Simulation summary

Within r2SCAN meta-GGA, orthorhombic TaNiAs [Pnma, orthorhombic] is found to have a B_0 of 208 GPa.
orthorhombic NaAgS [Fddd, orthorhombic] was studied in DFT (PBE), where its B_0 equals 31 GPa.
Within r2SCAN meta-GGA, CrFeCoAl [F-43m] is found to have a B_0 of 137 GPa. In experiments on CrFeCoAl (alloy, disordered bcc, ferromagnetic, Im-3m), the bulk modulus is 179.1 GPa (300 K, synchrotron XRD in diamond anvil cell).
rhombohedral CoAl(BO3)2 [R-3, rhombohedral] was studied in r2SCAN+U, where its B_0 equals 233 GPa.
Within r2SCAN+rVV10, monoclinic KLi2Be3P3 [P21/m, monoclinic] is found to have a B_0 of 46 GPa.
Within r2SCAN meta-GGA, orthorhombic Sc2S3 [Fddd, orthorhombic] (treated as non-magnetic) is found to have a B_0 of 62 GPa.
hexagonal BaCdPb [P63mc, hexagonal] was studied in r2SCAN meta-GGA, where its B_0 equals 30 GPa.
orthorhombic Y2RuPtGa2 [Pmn21, orthorhombic] was studied in DFT (PBE), where its B_0 equals 111 GPa.
Within r2SCAN meta-GGA, Ca3NpN4 [I4/mmm] is found to have a B_0 of 124 GPa.
tetragonal LuMgPb [I4/mmm, tetragonal] was studied in r2SCAN meta-GGA, where its B_0 equals 60 GPa.
cubic W3P [Pm-3n, cubic] (treated as non-magnetic) was studied in r2SCAN meta-GGA, where its B_0 equals 282 GPa.
Within r2SCAN meta-GGA, Heusler YPd2Pb [Fm-3m] is found to have a B_0 of 106 GPa.
tetragonal TmAu4 [I4/m, tetragonal] was studied in DFT (PBE), where its B_0 equals 120 GPa.
Within r2SCAN meta-GGA, tetragonal ScNi2Si3 [I4/mmm, tetragonal] is found to have a B_0 of 150 GPa.
Within DFT (PBE), YRe2B6 [Immm] is found to have a B_0 of 260 GPa.
Within DFT (PBE), rhombohedral Hf2B2C [R-3m, rhombohedral] is found to have a B_0 of 239 GPa.
Within r2SCAN meta-GGA, trigonal NaLi2F3 [P-3m1, trigonal] is found to have a B_0 of 67 GPa.
Within DFT (PBE), cubic MgSn3 [Pm-3m, cubic] is found to have a B_0 of 46 GPa.
tetragonal Ni4Sb [I4/m, tetragonal] was studied in r2SCAN meta-GGA, where its B_0 equals 196 GPa.
Within r2SCAN meta-GGA, tetragonal RbGdRu4P4 [P4/mmm, tetragonal] is found to have a B_0 of 82 GPa.
CsCl-type ZrCu (treated as non-magnetic) was studied in r2SCAN meta-GGA, where its B_0 equals 127 GPa. As measured, ZrCu (amorphous) has a bulk modulus of 101.2 GPa (metallic glass).
Within DFT (PBE), tetragonal La3Ni2B2N3 [I4/mmm, tetragonal] is found to have a B_0 of 143 GPa.
Within r2SCAN meta-GGA, orthorhombic ZrHgGa [Cmmm, orthorhombic] is found to have a B_0 of 100 GPa.
tetragonal CeB2C2 [P4/mbm, tetragonal] was studied in DFT (PBE), where its B_0 equals 161 GPa.